[DFT (r2SCAN)] InGa3N3As [Cm]: density of states within about 0.2 eV of the Fermi level = 0.050 states/eV per atom
[hybrid DFT (HSE06)] hexagonal Ge2Bi2Te5, Li(i) (q = 0), supercell size: 36 atoms: computed gap between filled and empty levels = 0.000 eV
[DFT-LDA] In6GaBi [P4/mmm] (remark: doubtful: it includes the strain energy of another functional's geometry): formation energy = 0.0 eV/atom
[DFT (PBEsol)] full-Heusler MnCo2Al: magnetic moment = 1.0 μB/atom [measured: saturation moment per atom = 1.002 μB (polycrystal, 4.2 K, magnetisation at 70 kOe)]